Simulation summary

RPBE predicts that CoFe2O4 (Imma) has an orientation-averaged shear modulus G of 55.2 GPa, a polycrystalline Young's modulus E of 148 GPa and a ν (polycrystalline) of 0.344. In experiments on CoFe2O4 (Fd-3m), the Poisson's ratio is 0.307 (polycrystal, 95% dense, ultrasonic longitudinal and transverse speeds).

r2SCAN0 gives Gd2CuO4 (I4/mmm) an E_form of -2.93 eV per atom.